DFT results

GGA-PBEsol run on trigonal CdO (space group P3m1, no. 156) (remark: without LO-TO splitting) finished: top zone-centre optical mode = 453 1/cm [experiment: CdO (rocksalt, Fm-3m): highest zone-centre phonon 262 cm⁻¹ (infrared measurements)]
GGA-PBEsol run on monoclinic Cd2Rb2SSe2 (space group C2/m, no. 12) (remark: without LO-TO splitting) finished: top zone-centre optical mode = 336 1/cm
r²SCAN run on trigonal ordered Mg0.125Cd0.875Te (space group P3m1, no. 156) (remark: without LO-TO splitting) finished: top zone-centre optical mode = 242 1/cm
GGA-PBEsol run on monoclinic InTlK2I4 (space group P2/m, no. 10) (remark: without LO-TO splitting) finished: top zone-centre optical mode = 114 1/cm